crystal; space group; system; functional; remark; result; experiment
Ta2NbCN2; No. 6; on the lattice of Ta2VCN2; WC; -; near-Fermi-level density of states (DOS, window half-width ≈ 0.2 eV) 0.221 states/eV per atom; -
Sc2S3 (scandium sulfide); No. 12; +0.5% uniaxial strain along [010]; DFT-PBE; -; "total energy per atom referenced to zero strain 0.152 meV atom⁻¹; uniaxial stress σ (positive in tension) 0.554 GPa"; -
GeSi2N4; No. 11; +1% uniaxial strain along [010]; DFT-PBEsol; -; "a 7.725 angstrom; cell parameter along the b axis 2.994 angstrom; lattice parameter c 7.756 angstrom; theoretical density 3.935 g/cm³; average nearest-neighbor distance ⟨dNN⟩ 1.751 angstrom; minimum first-shell distance around Ge 1.823 angstrom"; -
RbK5Br6 (rubidium potassium bromide); No. 12; -; DFT-PBEsol; -; "theoretical density 2.943 g/cm³; average nearest-neighbor distance ⟨dNN⟩ 3.256 angstrom; a 8.071 angstrom; cell parameter along the b axis 13.98 angstrom; lattice parameter c 8.069 angstrom; β angle of the conventional unit cell 109.5 deg"; -
matlockite-type SrFCl; P4/nmm; -; hybrid DFT (HSE06); -; theoretical band gap 7.38 eV; -
Ga2YN3; Immm; on the lattice of Sc2YN3; hybrid DFT (HSE06); doubtful: the step to a band edge, which was taken from another method's bands, may not hold here; theoretical minimum direct band gap 1.023 eV; -
MgZn3O4 (magnesium zinc oxide); No. 9; -; rigid-ion Morse (force field); -; energy relative to the Cm ordering with 42% unlike pairs -0.258 meV atom⁻¹; -
Sn4S5Se3; No. 8; -; PET-MAD-S 1.6 (machine-learned potential); -; V/N 24.9 Å^3/atom; -
MgTlH3 (magnesium thallium hydride); No. 221; -; DFT-PBEsol; -; hole eff. mass (directional harmonic avg.) 0.398 m_0; -
B2NP; No. 160; +0.8% uniaxial strain along [0001]; DFT-PBEsol; without LO-TO splitting; top zone-centre optical mode 969 cm⁻¹; -
Cd2HgS2Se; No. 156; at 1 GPa; SevenNet-0+D3(BJ) (machine-learned potential); -; V/N 26.2 Å^3/atom; -
MgZnSe2 (magnesium zinc selenide); No. 156; +2.4% biaxial strain in the (0001) plane; DFT (r2SCAN); -; theoretical minimum direct band gap 1.859 eV; -
Hf4MoTa5Si6 (hafnium molybdenum tantalum silicide); No. 143; -; PET-OMAD-S (machine-learned potential); without LO-TO splitting; top zone-centre optical mode 409 cm⁻¹; -
Ca4SbI5; No. 139; -; PBE+D3(BJ); -; formation enthalpy -1.64 eV per atom; -
MoSi2-type TaNi2; -; at 15 GPa; WC; -; "near-Fermi-level density of states (DOS, window half-width ≈ 0.2 eV) 0.437 states/eV per atom; average Fermi velocity 4.230 10⁵ m/s"; -
CoSi; P63/mmc; started as NiAs type; DFT-PBEsol; -; V/N 12.1 Å^3/atom; -
NbW2MoSe8 (niobium tungsten molybdenum selenide); No. 25; -1.5% uniaxial strain along [001]; PBE+D3(BJ); -; "longest Se–neighbour distance in the first coordination sphere 2.572 angstrom; avg. transverse strain εT 0.283 %"; -
Ag; Im-3m; -; DFT-PBEsol; -; "total DOS at the Fermi energy 0.285 states/eV per atom; average Fermi velocity 13.78 10⁵ m/s; c11 110.0 GPa; c12 120.6 GPa; c44 68.25 GPa"; -
CaPbTi2O6 (calcium lead titanium oxide); No. 99; -; GW (G0W0 from PBE); -; theoretical band gap 3.39 eV; -
Ga3P2As; P3m1; -; DFT (LDA); -; V/N 20.4 Å^3/atom; -
Ba3GeS4; No. 221; -; DFT (r2SCAN); doubtful: it includes the strain energy of another functional's geometry; formation enthalpy -1.67 eV per atom; -
fcc Ir; No. 225; -; DFT-PBE; -; "c44 257.6 GPa; Poisson's ratio (Voigt–Reuss–Hill average) 0.236; longitudinal acoustic velocity (polycrystalline average) 5.409 km s⁻¹; polycrystalline shear wave velocity 3.178 km s⁻¹; Debye characteristic temperature from elastic data 430.0 K"; C44 256 GPa (single crystal, 300 K), Poisson's ratio 0.26, longitudinal speed of sound 5.38 km/s (298 K), transverse speed of sound 3.29 km/s (polycrystal), Debye temperature 420 K (calorimetric, fit of specific heat)
Fe2NiB (iron nickel boride); No. 82; +0.5% biaxial strain in the (001) plane; DFT-PBEsol; -; "near-Fermi-level density of states (DOS, window half-width ≈ 0.4 eV) 0.909 states/eV per atom; spin polarization near EF -21.80 %; largest single-site spin moment (m_max) 1.902 μB; total energy per atom referenced to zero strain 0.649 meV atom⁻¹; mean in-plane stress σ∥ (positive = tensile) 2.240 GPa"; -
InBN2; No. 8; +3% uniaxial strain along [010]; DFT (LDA); -; theoretical minimum direct band gap 0.539 eV; -